First-principles data

Crystal; Space group; Case; Method; Remark; Highest phonon wavenumber at q = 0 (without LO–TO splitting) [cm-1]; experiment
Ti7CrN8; P-3m1; -; SevenNet-l3i5 (machine-learned potential); without LO-TO splitting; 624; -
orthorhombic tin monoxide; Pmn2_1, no. 31; -3% (010) biaxial strain, out-of-plane dimension fixed; rVV10; without LO-TO splitting; 450; -
tetragonal Zn2SSe; P-4m2, no. 115; +0.8% (110) biaxial strain; revPBE+D3; without LO-TO splitting; 307; -
rhombohedral NaAgCl2 (sodium silver chloride); R3m, no. 160; -; PET-OMat-S+D3(BJ) (machine-learned potential); without LO-TO splitting; 232; -
C15 SrRh2; -; -; RPBE; without LO-TO splitting; 205; -
rhombohedral In3GaSbP3; R3m, no. 160; -1.5% (0001) biaxial strain; LDA; without LO-TO splitting; 322; -
monoclinic Mn-Fe compound Mn2Fe3; C2/m, no. 12; -; MACE-MPA-0 (machine-learned potential); without LO-TO splitting; 233; -
rhombohedral ZnSnSeTe; R3m, no. 160; -; SevenNet-l3i5 (machine-learned potential); "doubtful: it relaxed to a cell whose proportions differ from the given one's by over 8%; without LO-TO splitting"; 187; -
Hg2SSe; Cm; -; SevenNet-0 (machine-learned potential); without LO-TO splitting; 245; -
monoclinic Pd4B3 (palladium boride); C2/c, no. 15; -; SevenNet-0 (machine-learned potential); without LO-TO splitting; 537; -
cubic rhenium trioxide; Pm-3m, no. 221; under uniaxial strain of -1% in the [001] direction; GGA-PBE; without LO-TO splitting; 755; -
B1 hafnium carbide; -; -; r²SCAN; without LO-TO splitting; 420; -
cubic Zn4SiIBr3; P-43m, no. 215; -; PET-OMat-S (machine-learned potential); without LO-TO splitting; 268; -
orthorhombic Ba3CdSn4O12 (barium cadmium tin oxide); Pmm2, no. 25; -; MACE-MPA-0 (machine-learned potential); without LO-TO splitting; 685; -
rhombohedral TlInP2 (thallium indium phosphide); R3m, no. 160; +2% (11-20) biaxial strain; LDA; without LO-TO splitting; 307; -
trigonal copper indium sulfide; P3m1, no. 156; cell parameters taken from CuInSe2; LDA; without LO-TO splitting; 284; unstrained CuInS2 (I-42d): highest zone-centre phonon 328 cm⁻¹ (infrared spectroscopy)